First-principles data

Q: What does r²SCAN give for diamond cubic Si (space group Fd-3m)?
A: The average volume per atom is 20.1 Å³/atom.
When it is measured, the volume is 20.02 Å³/atom (diffraction).

Q: What does HSEsol give for LiFePO4 (space group Pnma)?
A: The average volume per atom is 10.1 Å³/atom.
When it is measured, the volume is 10.41 Å³/atom (diffraction).

Task: estimate the HSE06+D3 result for Tl2Hg3Te4 (space group C2/c).
Answer: average volume per atom 30.3 Å³/atom
As measured, it has a volume of 31.42 Å³/atom (293 K, diffraction).

Task: estimate the vdW-DF3-opt2 result for Fe2VSn (space group Fm-3m).
Answer: average volume per atom 13.2 Å³/atom
In the lab, it shows a volume of 13.23 Å³/atom (diffraction).

Task: estimate the optB88-vdW result for CdSb-type zinc monoantimonide.
Answer: average volume per atom 25.1 Å³/atom
Experiment gives it a volume of 24.41 Å³/atom (diffraction).

Task: estimate the r2SCAN+rVV10 result for MoSi2-type Hf2Cu (space group I4/mmm).
Answer: average volume per atom 18.3 Å³/atom
As measured, Hf2Cu (I4/mmm) has a volume of 18.64 Å³/atom (diffraction).

Task: estimate the vdW-DF-cx result for cuprostibite (dicopper antimonide).
Answer: average volume per atom 16.0 Å³/atom
As measured, it has a volume of 16.28 Å³/atom (diffraction).

Task: estimate the MS2 result for tungsten tetrachloride (WCl4) (space group C2/m).
Answer: average volume per atom 25.9 Å³/atom

Task: estimate the AM05 result for 3R-copper indium oxide.
Answer: average volume per atom 13.7 Å³/atom
In experiments on it, the volume is 13.60 Å³/atom (diffraction).

Task: estimate the rVV10 result for CsTbCdSe3 (space group Cmcm).
Answer: average volume per atom 32.0 Å³/atom
Experimentally, it has a volume of 31.23 Å³/atom (153 K, diffraction).

Task: estimate the PET-OMat (a learned potential that was trained on PBE), at its own relaxed structure and not DFT's result for molybdenum sesquisulfide (Mo2S3) (space group P2_1/m).
Answer: average volume per atom 16.7 Å³/atom
In the lab, Mo2S3 (P21/m) shows a volume of 16.48 Å³/atom (diffraction).

Task: estimate the optB88-vdW result for CsSmGeSe4 (space group P212121).
Answer: average volume per atom 31.6 Å³/atom
In the lab, CsSmGeSe4 (P212121) shows a volume of 31.04 Å³/atom (298 K, diffraction).

Q: What does r2SCAN+rVV10 give for hexagonal Laves phase HfAl2?
A: The average volume per atom is 17.0 Å³/atom.

Q: What does revPBE give for alpha-alane (aluminum hydride)?
A: The average volume per atom is 9.2 Å³/atom.
In experiments on AlH3 (Pnnm), the volume is 9.52 Å³/atom (293 K, diffraction).

Q: What does r2SCANh give for Ba6Al4(B6O13)(B6O14)(BO3)2 (space group P-1)?
A: The average volume per atom is 12.5 Å³/atom.
Experiment gives Ba6Al4(B6O13)(B6O14)(BO3)2 (P-1) a volume of 12.44 Å³/atom (290 K, diffraction).

Q: What does revPBE+D3 give for palmierite-type strontium phosphate?
A: The average volume per atom is 12.9 Å³/atom.
In the lab, Sr3(PO4)2 (R-3m) shows a volume of 12.76 Å³/atom (300 K, diffraction).

Task: estimate the DFT-LDA result for n = 2 Ruddlesden–Popper Sr3Ti2O7.
Answer: average volume per atom 12.3 Å³/atom
Experimentally, it has a volume of 12.92 Å³/atom (diffraction).

Task: estimate the r2SCAN+D3 result for 7M-calcium pyrotantalate.
Answer: average volume per atom 12.8 Å³/atom
When Ca2Ta2O7 (Fd-3m) is measured, the volume is 12.67 Å³/atom (diffraction).

Q: What does r2SCAN+D4 give for B20 iron monosilicide?
A: The average volume per atom is 10.6 Å³/atom.

Q: What does RPBE give for lithium azide (LiN3) (space group C2/m)?
A: The average volume per atom is 12.4 Å³/atom.

Q: What does r2SCAN+rVV10 give for Nb3Ir (space group Pm-3n)?
A: The average volume per atom is 16.9 Å³/atom.
When it is measured, the volume is 16.89 Å³/atom (diffraction).

Q: What does GGA-PBEsol give for 1T-HfTe2 (space group P-3m1)?
A: The average volume per atom is 28.8 Å³/atom.

Q: What does r²SCAN give for dolomite (calcium magnesium carbonate)?
A: The average volume per atom is 10.7 Å³/atom.
When it is measured, the volume is 10.69 Å³/atom (diffraction).

Task: estimate the HSE06+D3 result for Ba2BiFeS5 (space group Pnma).
Answer: average volume per atom 25.3 Å³/atom
Experiment gives it a volume of 26.52 Å³/atom (293 K, diffraction).

Task: estimate the PET-OMATPES (a learned potential that was trained on r2SCAN), at its own relaxed structure and not DFT's result for C14 NbFe2.
Answer: average volume per atom 13.7 Å³/atom

Q: What does vdW-DF2 give for zinc-blende gallium phosphide (space group F-43m)?
A: The average volume per atom is 22.3 Å³/atom.
Experimentally, GaP (F-43m) has a volume of 20.24 Å³/atom (diffraction).

Task: estimate the optB86b-vdW result for AlV4S8 (space group F-43m).
Answer: average volume per atom 17.0 Å³/atom

Q: What does revPBE give for Ag2Nb(S2)(P2S6) (space group Pnma)?
A: The average volume per atom is 23.6 Å³/atom.
As measured, it has a volume of 20.92 Å³/atom (diffraction).

Task: estimate the vdW-DF-cx result for Cs2HgSn3S8 (space group P2_12_12_1).
Answer: average volume per atom 29.8 Å³/atom
Measurements on Cs2HgSn3S8 (P212121) find a volume of 30.25 Å³/atom (293 K, diffraction).

Q: What does PBE0 give for Re3B (space group Cmcm)?
A: The average volume per atom is 12.2 Å³/atom.
In experiments on Re3B (Cmcm), the volume is 12.21 Å³/atom (diffraction).

Task: estimate the r2SCAN+D4 result for cubic Laves phase lanthanum dialuminide (space group Fd-3m).
Answer: average volume per atom 22.2 Å³/atom

Task: estimate the vdW-DF-cx result for Hf5Sn3 (space group P6_3/mcm).
Answer: average volume per atom 21.4 Å³/atom
As measured, it has a volume of 21.79 Å³/atom (diffraction).